Computed values

RhCu8 in I4/mmm, (100) surface
functional: DFT-r2SCAN
work function φ: 4.56 eV

tetragonal NdBiO2Br2 in P4mm, tetragonal, temperature: 300, mass of: Br, mass: 35.5
functional: Boltzmann equation in the hybrid HSE06+D3, with Br's mass set to 35.5
remark: relaxed again to a c axis 9% shorter than its try's
orientationally averaged κ_ph at T = 300 K from the BTE with HSE06 force constants and an artificial mass for one element: 3.90 W/m-K
lattice thermal conductivity along the most conductive direction at 300 K from the Boltzmann transport equation (HSE06, atomic mass of one element changed): 5.32 W/m-K
lowest directional κ_L at 300 K from the HSE06 phonon Boltzmann transport equation with one element's mass modified: 1.05 W/m-K
lattice thermal conductivity anisotropy ratio κ_max/κ_min at 300 K (BTE, HSE06, one element's mass changed): 5.06
mean lattice thermal conductivity κ_l at 300 K from HSE06 Boltzmann transport, with all elements monoisotopic and one assigned a different mass: 3.92 W/m-K
mean relative phonon linewidth at 300 K (BTE, HSE06, one element's mass changed): 2.27 %

tetragonal LaFe2Ge2 in I4/mmm, tetragonal
functional: DFT-r2SCAN
photon-energy span of the hyperbolic band: 0.00 eV
CIELAB chroma: 4
L*: 73
a* (redness/greenness): 0.00
b* (yellowness/blueness): 4
minimum plasma frequency over polarization directions: 3.49 eV

Cd2Si2As3P in C2
functional: DFT-r2SCAN
cell volume per atom: 23.2 Å3/atom

Pd3Ge4 in R-3m, (10-11) surface
functional: DFT-PBEsol
work function φ: 4.60 eV

hexagonal strontium zinc oxysulfide in P63mc, hexagonal
functional: DFT-r2SCAN
cell volume per atom: 19.2 Å3/atom

hexagonal U2Co3Si in P63/mmc, hexagonal
functional: DFT-r2SCAN
calculated density: 13.39 g/cm³
energy relative to competing phases: -60 meV per atom
atomization energy per atom: 5.35 eV per atom
electronic density of states at the Fermi level N(E_F): 0.83 per eV per atom

K3BP2 in C2/c, (010) surface
functional: DFT-r2SCAN
surface energy per unit area: 0.26 J/m²

Cu2Ga2Se3S in C2
functional: Boltzmann equation in r2SCAN+rVV10
fractional contribution of intermode tunnelling to κ_ph at T = 300 K from the phonon Boltzmann equation in r2SCAN: 1.25 %
ratio of maximum to minimum directional lattice thermal conductivity at 300 K from the Boltzmann transport equation with the r2SCAN functional: 1.13
lattice thermal conductivity along the least conductive direction at 300 K (BTE, r2SCAN): 7.36 W/m-K
r2SCAN BTE mode-averaged phonon linewidth normalized by frequency at 300 K: 1.96 %
orientation-averaged phonon thermal conductivity at 300 K from r²SCAN Boltzmann transport calculations: 7.83 W/m-K

monoclinic Cu2GaAlSe2S2 in C2, monoclinic
functional: B3LYP
ΔH_f: -0.85 eV per atom

chalcopyrite zinc germanium arsenide
functional: DFT-r2SCAN
ΔH_f: -0.23 eV per atom
measured: formation enthalpy = -73.2 kJ/mol

orthorhombic MnFeGa in Pnma, orthorhombic
functional: DFT-r2SCAN
calculated density: 7.57 g/cm³
energy relative to competing phases: 12 meV per atom
atomization energy per atom: 3.73 eV per atom
electronic density of states at the Fermi level N(E_F): 0.40 per eV per atom

orthorhombic Bi3InO6 in Cmc21, orthorhombic
functional: r2SCANh
high-frequency dielectric constant: 5.37
lowest Γ-point optical vibrational wavenumber: -113 cm⁻¹
frequency of the highest optical mode at the Γ point (LO–TO splitting included): 641 cm⁻¹

tetragonal BeGeP2 in I-42d, tetragonal
functional: DD-RSH-CAM with spin-orbit coupling
theoretical DD-RSH-CAM minimum direct gap minus fundamental gap: 0.25 eV

CaTe3O8 in C2/c
functional: DFT-HSE06
cell volume per atom: 13.6 Å3/atom
measured: volume = 13.37 Å³/atom (diffraction)

orthorhombic LaNi5Ge2 in Immm, orthorhombic, (100) surface plane, spin-unpolarized
functional: DFT-r2SCAN
surface energy per unit area: 1.38 J/m²

hexagonal BaPb3O4 in P-62c, hexagonal
functional: DFT-HSE06
theoretical min. direct gap: 2.95 eV
calculated density: 8.03 g/cm³
energy relative to competing phases: -1 meV per atom

tetragonal Pd6SnBi2 in I4mm, tetragonal
functional: r2SCAN+rVV10
calculated density: 11.42 g/cm³
energy relative to competing phases: 32 meV per atom
atomization energy per atom: 4.28 eV per atom
electronic density of states at the Fermi level N(E_F): 0.39 per eV per atom

orthorhombic SrPdAl4 in Pmma, orthorhombic
functional: DFT-r2SCAN
spin polarization P of the electric current (P < 0 for minority spin): 0.00 %
minimum directional plasma frequency: 2.72 eV
maximum directional plasma frequency ω_p,max: 3.60 eV
resistivity × mean free path (ρλ): 27.8 10⁻¹⁶ Ω m²
resistivity × electron MFP, best axis: 21.6 10⁻¹⁶ Ω m²
resistivity–mean free path product along the least favorable axis: 38.2 10⁻¹⁶ Ω m²

orthorhombic LiSi2N3 in Cmc21, orthorhombic
functional: r2SCAN+rVV10
compression modulus: 171 GPa

orthorhombic Ba4InTaO8 in Cmmm, orthorhombic, pair: In Ta
functional: a learned potential
minimum MLIP antisite pair formation energy (cells relaxed with the MLIP, not with DFT): 0.73 eV
E(lowest other ordering) − E(crystal) from an ML potential (ML-relaxed cells without DFT relaxation, smallest cells only unless clearly negative in another): 7 meV per atom

TiGeO4 in Cmmm
functional: a learned potential, quasi-harmonic to first order, on a structure that the potential relaxed and DFT didn't
α_c (300 K, MLIP): 4.6 ×10⁻⁶ K⁻¹

cubic Mg4Ta6O19 in I23, cubic
functional: r2SCAN+rVV10
net magnetization: 0.00 Bohr magnetons per atom

Sc5MgGa3 in P63/mcm, (0001) surface
functional: DFT-r2SCAN
surface energy per unit area: 1.41 J/m²

rhombohedral CrSiSe3 in R-3, rhombohedral
functional: r2SCAN+rVV10
cell volume per atom: 22.1 Å3/atom

tetragonal ZnBeGe2N4 in I-4, tetragonal
functional: r2SCAN+rVV10
max. AOFM for longitudinal acoustic waves: 2.04 10⁻¹⁵ s³/kg
Brillouin figure (n⁷p²/ρv)_max: 38.0 10⁻⁹ m² s/kg
pressure dependence of the mean index of refraction d⟨n⟩/dP: -2.69 10⁻³ per GPa
largest stress-optical coefficient: 4.29 per TPa

tetragonal NaGaTe2 in I-42d, tetragonal
functional: HSE06 with spin-orbit coupling
theoretical bandgap: 2.11 eV

triclinic Bi3VO7 in P-1, triclinic
functional: r2SCAN+rVV10
compression modulus: 65 GPa

chalcopyrite copper indium telluride
functional: DFT-r2SCAN
ΔH_f: -0.36 eV per atom
measured: formation enthalpy = -107.1 kJ/mol

Ba2Mg3Si4 in C2/m
functional: r2SCAN, with independent particles
film extinction coefficient at 365 nm: 2.72
real part of the film's complex refractive index at 365 nm: 2.84

defect chalcopyrite ZnGa2Te4 in I-4
functional: HSEsol
theoretical min. direct gap: 1.95 eV
theoretical E_g^SOC: 1.43 eV
calculated density: 5.72 g/cm³
energy relative to competing phases: -18 meV per atom
measured: band gap = 1.35 eV (defect chalcopyrite, 298 K, structure uncertain), band gap = 1.35 eV (defect chalcopyrite, 298 K, structure assignment uncertain), density = 5.67 g/cm³ (defect chalcopyrite, structure uncertain)

Pr4O4(PO4)Cl in Pmn21
functional: r2SCAN+rVV10
remark: 4f moments left out
net magnetization: 0.00 Bohr magnetons per atom